Computed values

At the optB88-vdW level, Ni8Al4BiSb3 (Cm) shows a volume of 15.6 Å³ per atom.

According to PBE, wurtzite zinc(II) sulfide (No. 186) has a volume of 20.2 Å³ per atom. In experiments on it, the volume is 19.81 Å³/atom (diffraction).

At the MACE-MPA-0 (machine-learned potential) level, w-boron nitride shows a volume of 5.9 Å³ per atom. In experiments on BN (F-43m), the volume is 5.91 Å³/atom (diffraction).

At the WC level, ordered Al0.25Ga0.75N (No. 215) shows a volume of 11.3 Å³ per atom.

According to RPBE, La3In (Fm-3m) has a volume of 35.0 Å³ per atom. Experimentally, La3In (Pm-3m) has a volume of 32.88 Å³/atom (diffraction).

According to SevenNet-0 (machine-learned potential), BaSrPb2O6 (No. 44) has a volume of 16.0 Å³ per atom.

According to PET-MAD-S 1.6 (machine-learned potential), rock-salt CsCl (Fm-3m) has a volume of 42.7 Å³ per atom. In experiments on it, the volume is 43.24 Å³/atom (diffraction).

At the PBE level, Sc2AlCu (No. 123) shows a volume of 18.6 Å³ per atom.